Calculated properties

Compound; Symmetry; Case; Theory; Remark; Result; observed
BaCa2P2; P-3m1; -; HSE06 hybrid DFT; -; calculated band gap E_g 2.18 eV; -
Cu2HgGeTe2SSe; Cm; -; DFT-LDA; -; mean density of states in a window of roughly ±0.4 eV centred on E_F 0.187 states/eV per atom; -
rhombohedral Cs3F4Tl; R3m; -; r2SCAN meta-GGA; -; formation energy per atom -2.62 eV per atom; -
cubic AuSn2; Fm-3m; -; RPA@r2SCAN; -; formation energy per atom -0.03 eV per atom; AuSn2 (Pbca): formation enthalpy = -42.61 kJ/mol (solution calorimetry)
ZrPd2P2; P-3m1; -; HSE06 hybrid DFT; -; "elastic tensor component C33 214.9 GPa; elastic tensor component C44 72.99 GPa; ν (Hill average) 0.335; polycrystalline P-wave velocity 5.629 km/s; polycrystalline transverse sound velocity 2.804 km/s; elastic-constant Debye temperature T_D 369.1 K"; -
hexagonal CuSnY; P63mc; -; SevenNet-l3i5 (machine-learned potential); without LO-TO splitting; highest Γ-point phonon frequency 172 cm^-1; -
IrAgCuAl; F-43m; -; PET-OMat-S (machine-learned potential); -; lowest optical phonon frequency at Γ (imaginary shown as negative) 126.3 cm^-1; -
orthorhombic N2OTaY; Ima2; -; r2SCAN meta-GGA; -; harmonic mean of the directional hole effective masses 1.481 m_0; -
cubic iron monosilicide (FeSi); Pm-3m; +1% (111) biaxial strain; LAK; -; V/N 10.5 Å³ per atom; -
Mn4CP; I422; on the lattice of Mn4BC; SevenNet-l3i5 (machine-learned potential); without LO-TO splitting; highest Γ-point phonon frequency 521 cm^-1; -
Pb2SnSSe2; P-3m1; +1% biaxial strain in the (10-10) plane; DFT (PBEsol); -; "energy relative to the unstrained structure 1.443 meV per atom; mean in-plane normal stress in the tension-positive convention 0.856 GPa"; -
La2YLuO6; P-6m2; -; r2SCAN meta-GGA; -; m_e* 0.54 m_0; -
Fe5Ir; C2/m; -; r2SCAN meta-GGA; without LO-TO splitting; highest Γ-point phonon frequency 323 cm^-1; -
orthorhombic N4ScTi3; Cmmm; -; OFR2; -; calculated band gap E_g 0.00 eV; -
rhombohedral CdHg4Mg2S7; R3m; +1% (0001) biaxial strain; DFT (PBEsol); without LO-TO splitting; highest Γ-point phonon frequency 365 cm^-1; -
In2AlBi3; Cm; -; HSE06 hybrid DFT; -; calculated band gap E_g 0.00 eV; -
Ba2SeH2; I4/mmm; -; r2SCAN-L; -; m_e* 0.52 m_0; -
AgAuSn; I4mm; -; r2SCAN meta-GGA; -; "mass density 11.74 g/cc; mean NN distance 2.815 angstrom; a-axis length 3.750 angstrom; c-axis lattice parameter 8.521 angstrom; closest interatomic contact involving gold 2.859 angstrom"; -
monoclinic Nb2Ta2Ti; C2/m; -; DFT (PBEsol); -; lowest optical phonon frequency at Γ (imaginary shown as negative) 80.81 cm^-1; -
hexagonal SSeTlY; P-6m2; -2.4% strain applied along the [0001] axis; HSE06 hybrid DFT; without LO-TO splitting; highest Γ-point phonon frequency 284 cm^-1; -
B2Al3P2As3; R3m; -; DFT-LDA; -; m_e* 0.36 m_0; -
MgZn2S2Te; P3m1; -; M06-HF; -; calculated E_g (direct) 6.532 eV; -
monoclinic Cl2F2V; P2/c; -; rVV10; -; V/N 19.0 Å³ per atom; -
tetragonal Au5BaZn; I-4m2; -; HSE06 hybrid DFT; -; formation energy per atom -0.38 eV per atom; -